Computed values

Within PBE0@PBE, vacancy-ordered double perovskite Cs2PbCl6 in Fm-3m is found to have a computed smallest direct gap of 3.281 eV. Mg5Cd3S8 in P-4 (+0.5% uniaxial strain along [100]) was studied in WC, where its energy relative to the unstrained cell equals 0.052 meV/atom and its uniaxial stress, positive in tension equals 0.138 GPa. Within PET-OMat-S (machine-learned potential), Ga2NiO4 in R3m, rhombohedral (+2.25% uniaxial strain along [0001]) is found to have a volume of 10.8 Å³/atom. Within DFT (PBE), Re3MoS4Te4 in R3m, rhombohedral (-1.5% biaxial strain in the (0001) plane) is found to have a density of states within about 0.4 eV of the Fermi level of 0.245 states/eV per atom, an energy relative to the unstrained cell of 4.446 meV/atom and a mean in-plane stress, positive in tension of -2.148 GPa. Zr2CS MAX phase in P63/mmc (+2.4% biaxial strain in the (11-20) plane) was studied in PW91, where its computed band gap equals 0.00 eV. In the lab, unstrained Zr2CS (211 MAX phase, hexagonal, P63/mmc) shows a band gap of 0 eV (metallic, no gap). Within HSE06@PBE, CaBa2As2 in Cmc21, orthorhombic is found to have a computed smallest direct gap of 1.561 eV. Within DFT (PBEsol), Sn2Co2CuAg3 in Amm2, orthorhombic (-1.5% uniaxial strain along [100]) is found to have a lattice constant a of 4.436 Å, a lattice constant b of 5.746 Å, a lattice constant c of 9.753 Å, a density of 9.918 g/cm³, a mean distance to the nearest neighbour of 2.639 Å and a shortest distance from Co to its first shell of neighbours of 2.446 Å. Within DFT (PBE), GeZnO2 in Cmmm, orthorhombic (remark: doubtful) is found to have a static dielectric constant of 35.0. Within DFT (PBEsol), Ni in Im-3m, cubic is found to have a magnetic moment of 0.50 μB/atom. As measured, Ni (bcc, Im-3m) has a saturation moment per atom of 0.52 μB (film under 3.5 nm thick on GaAs(001)). Within DFT (PBEsol), a two-dimensional structure of BiNaCl4 is found to have a lattice constant a of 4.048 Å, a lattice constant b of 7.176 Å, a mean distance to the nearest neighbour of 2.711 Å, a height between the outermost atoms of 3.081 Å, a shortest distance from Cl to its first shell of neighbours of 2.663 Å and a longest distance from Cl to its first shell of neighbours of 2.959 Å. Within GFN1-xTB (tight binding), Ni3PdSi4 in Pm, monoclinic (-1.5% biaxial strain in the (001) plane) (remark: doubtful: it relaxed to a cell whose proportions differ from the given one's by over 8%) is found to have an energy relative to the unstrained cell of 2.696 meV/atom and a mean in-plane stress, positive in tension of -1.727 GPa. In2AlN3 in Cmc21 (-1% uniaxial strain along [010]) was studied in DFT (PBEsol), where its volume equals 13.5 Å³/atom. Mg3S2Se in I-4m2, tetragonal was studied in PBE+D3(BJ), where its computed smallest direct gap equals 3.017 eV. ordered ZnS0.5Te0.5 in R3m, rhombohedral was studied in DFT (PBEsol), where its lowest optical phonon at the zone centre (negative if imaginary) equals 48.76 cm⁻¹. Within PET-MAD-S 1.6 (machine-learned potential), Mo3Hf3C2N4 in P3m1, trigonal (-0.75% biaxial strain in the (11-20) plane) is found to have a volume of 11.1 Å³/atom. Within DFT (PBEsol), Al4IrPt3 in R3, rhombohedral (+2% uniaxial strain along [0001], other dimensions held) is found to have a density of states within about 0.2 eV of the Fermi level of 0.469 states/eV per atom, an energy relative to the unstrained cell of 5.264 meV/atom and a uniaxial stress, positive in tension of 5.715 GPa. Sn2Au2Ag3Pd in Pm, monoclinic (+1% biaxial strain in the (010) plane) was studied in PET-OMat-S (machine-learned potential), where its volume equals 19.1 Å³/atom. Within DFT (LDA), Pd2Au2In3Sn in Amm2 (+2.4% uniaxial strain along [001], other dimensions held) (remark: doubtful) is found to have an energy relative to the unstrained cell of 4.914 meV/atom. cuprite Cu2O (+1.5% biaxial strain in the (001) plane) was studied in rigid-ion Morse (force field), where its volume equals 12.9 Å³/atom. In experiments on unstrained Cu2O (Pn-3m), the volume is 12.97 Å³/atom (diffraction). Within DFT (r2SCAN), SnZn2Te3 in P3m1, trigonal (on the lattice of Zn2GeTe3) is found to have a computed band gap of 0.38 eV. Within HSE06+D3(BJ), BiSbSeTe2 in P21/m, monoclinic (+1.6% biaxial strain in the (010) plane) is found to have a computed smallest direct gap of 0.630 eV. Within PBE+U, tetragonal MoNiSr2O6 is found to have a formation energy of -2.52 eV/atom. Measurements on MoNiSr2O6 (I4/m) find a formation enthalpy of -2.506 eV/atom (powder, 298.15 K, drop solution calorimetry). SiGeO4 in P21 was studied in HSE06@PBE, where its computed band gap equals 6.20 eV. Within MACE-MPA-0 (machine-learned potential), corundum-type In2O3 in R-3c, rhombohedral is found to have a volume of 13.2 Å³/atom. In experiments on it, the volume is 12.61 Å³/atom (diffraction). Within DFT (PBEsol), ordered MnP0.5As0.5 in Pmn21, orthorhombic is found to have a longest distance from As to its first shell of neighbours of 2.743 Å. Sn3N4 in I-43d, cubic was studied in DFT (PBEsol), where its density equals 6.680 g/cm³, its mean distance to the nearest neighbour equals 2.058 Å, its lattice constant a equals 7.428 Å and its shortest distance from Sn to another atom equals 2.058 Å. Measurements on Sn3N4 (γ, spinel, Fd-3m) find a density of 7.42 g/cm³. H2SiMoO6 in R-3, rhombohedral was studied in hybrid DFT (HSE06), where its computed band gap equals 2.44 eV. In4PAs2Sb in Pm, monoclinic was studied in PBE+D3(BJ) (remark: doubtful: it includes the strain energy of another functional's geometry), where its formation energy equals -0.11 eV/atom. LiBGeO4 in I-4, tetragonal (+2.4% biaxial strain in the (001) plane) was studied in HSE06@PBE, where its computed smallest direct gap equals 6.751 eV. Within DFT (PBEsol), Hf2TiVSi4 in Pmm2 is found to have a density of states within about 0.2 eV of the Fermi level of 0.623 states/eV per atom. Within DFT (PBEsol), a two-dimensional structure of H2ZnO2 (+2% biaxial strain in its plane) is found to have an ionization potential of 3.93 eV. Within DFT (PBE), Cr2OTeBr2 in Pmm2, orthorhombic (remark: doubtful: it includes the strain energy of another functional's geometry) is found to have a formation energy of -0.76 eV/atom.